First-principles data

With DFT-PBE, we obtain for IrRuSi4 [P4/mmm, #123] an average DOS within approximately ±0.4 eV of the Fermi level of 0.538 states/eV per atom.
With DFT (LDA), we obtain for a free-standing 2D crystal of Al2TeSe [R3m, #160] (1 layer) an energy of cleavage of 0.15 J/m^2.
Calculations on a neutral Ge-on-Si antisite (Ge_Si) in GeSiO4 [Cmmm, #65] (48-atom cell) with DFT-PBE yield a mean radial shift ⟨Δr⟩ of the defect's first neighbours (negative if inward) of 0.077 angstrom and a maximum change in position of a host atom of 0.085 angstrom.
With DFT (LDA), we obtain for zincblende tantalum carbide(110) surface (10.1 Å film) an average DOS within approximately ±0.2 eV of the Fermi level of 0.434 states/eV per atom.
Calculations on Ba2LaNbO6 [C2/m] with HSE06@PBE yield a computed minimum direct band gap of 5.179 eV.
With hybrid DFT (HSE06), we obtain for titanium dioxide-II [Pbcn, #60] a computed max. energy gap near E_F of 4.179 eV and a computed HOMO-LUMO energy gap ΔE_HL of 4.179 eV. When TiO2 (Pbcn) is measured, the band gap is 3.18 eV (powder, nanostructure, valence-loss EELS and UV-VIS diffuse reflectance).
With PBE+D3(BJ), we obtain for Fe substituting for W in WVS4 [P-6m2] (1 in 4) a unit cell dimension a of 3.137 angstrom, a cell parameter along the c axis of 11.73 angstrom, a mean dopant–neighbour distance over the 6 closest atoms of 2.322 angstrom and a change in cell volume per atom of -1.518 %.
With MACE-MPA-0 (machine-learned potential), we obtain for MgZnO2 [Pmn21] an E_form of -2.15 eV/atom.
With revTPSS, we obtain for CsRbSnI6 [F-43m] a CBM effective mass of 0.24 m_0.
Calculations on a (001) slab of WTa2Si6 (about 13 Å thick ({0001} on the underlying hexagonal axes), with Nb for the outermost Ta) with RPBE yield a computed band gap of 0.00 eV.
Calculations on the (100) face of aluminum tantalate (AlTaO4) [I-4m2, #119] (7.6 Å film) with DFT (LDA) yield an ionisation energy of 7.27 eV.
With DFT-PBE, we obtain for Sn2Zr(010) surface [Fddd, #70] (12.1 Å film) a ⟨d_NN⟩ of 2.972 angstrom, a distance between the top and bottom atomic planes of the slab of 11.13 angstrom and a minimum interatomic distance of 2.913 angstrom.
With DFT (r2SCAN), we obtain for an Ag atom occupying a Mg lattice site (Ag_Mg) in Al2CdSc4Mg [R-3m, #166] (1 in 4) a substitution energy E_sub of -0.20 eV.
Calculations on ZrSiC2 [P6_3mc, #186] with DFT-PBE yield a computed max. energy gap near E_F of 0.700 eV and a computed HOMO-LUMO energy gap ΔE_HL of 0.700 eV.
With DFT-PBEsol, we obtain for alpha-gallium nitride an E_form of -0.59 eV/atom. As measured, it has a formation enthalpy of -37.7 kcal/mol (standard heat of formation extracted from N2 equilibrium pressure curve, equilibrium N2 pressure).
Calculations on α-quartz germanium dioxide [P3_121, #152] with r2SCAN+SOC yield a computed band gap of 3.86 eV. In experiments on GeO2 (P3121), the band gap is 6.6 eV (hexagonal, quartz type).
With hybrid DFT (HSE06), we obtain for HgZnSeTe(11-20) surface [R3m, #160] (8.8 Å film) a computed minimum direct band gap of 1.756 eV.
Calculations on NbTa2N3(10-10) surface [P-62c, #190] (9.1 Å film) with DFT (LDA) yield an average DOS within approximately ±0.2 eV of the Fermi level of 0.492 states/eV per atom.
With rev-vdW-DF2, we obtain for a free-standing 2D crystal of tungstenite (tungsten disulfide) [P6_3/mmc, #194] (4 layers) an ionisation energy of 5.38 eV. Experiment gives WS2 (R3m) an ionisation energy of 5.74 eV (film, 1 layer).
Calculations on a B atom occupying a N lattice site (B_N) (site 1 of 3) in TiHf3CN3 [R3m, #160] (16.7% B) with rev-vdW-DF2 yield an average DOS within approximately ±0.4 eV of the Fermi level of 0.309 states/eV per atom.
Calculations on Al3GaIn2N6 [Cm, #8] with DFT-PBEsol yield an atomic volume of 12.1 A^3/atom.
Calculations on TaZrN2 [C2/m, #12] with PET-MAD-S 1.6 (machine-learned potential) yield a wavenumber of the lowest-lying optical phonon at the Brillouin zone centre (negative if imaginary) of 125.1 cm⁻¹.
With PBE+D3(BJ), we obtain for monoclinic sodium hydroxide (remark: doubtful: it includes the strain energy of another functional's geometry) an E_form of -1.39 eV/atom. As measured, NaOH (crystalline II) has a formation enthalpy of -101.99 kcal/mol (298 K).
With DFT-PBEsol, we obtain for Cd5S2Se2Te(100) surface [I-4m2, #119] (4.3 Å film) a conduction band minimum below the vacuum level of 3.80 eV.
Calculations on CdCaC2O6 [R-3, #148] with DFT-PBEsol yield an average high-frequency dielectric constant of 3.080, an isotropically averaged refractive index n(λ → ∞) of 1.755 and an optical birefringence (extraordinary minus ordinary) of -0.230.
With DFT-PBEsol, we obtain for Ga2Al2SiO8 [C2/m] a computed minimum direct band gap of 3.563 eV.
With PET-OMAD-S (machine-learned potential), we obtain for Sb substituting for W in WMoN2 [Pmm2] (1 in 8) a substitution energy E_sub of 3.20 eV.
Calculations on the (11-20) surface of AgCoNiAl3 [P3m1] (8.4 Å film) with DFT-PBE yield a ⟨d_NN⟩ of 2.483 angstrom, a distance between the top and bottom atomic planes of the slab of 6.932 angstrom and a minimum interatomic distance of 2.386 angstrom.
Calculations on the (110) surface of beta-HgS [F-43m] (10.4 Å film) with WC yield an ionisation energy of 5.31 eV. Experiment gives HgS (phase not stated) an ionisation energy of 5.9 eV (photoelectric threshold).
With r2SCAN+D3(BJ), we obtain for a free-standing 2D crystal of Pt2SnS6 [C2/m, #12] (2 layers) an ionisation energy of 6.38 eV.
With DFT-PBE, we obtain for the (100) surface of Li2GeO3 [Cmc21] (9.7 Å film) an ionisation energy of 6.23 eV.
Calculations on the (0001) surface of FeCo2 [P-3m1] (6.1 Å film) with SevenNet-0 (machine-learned potential) yield a γ_surf of 1.42 J/m^2.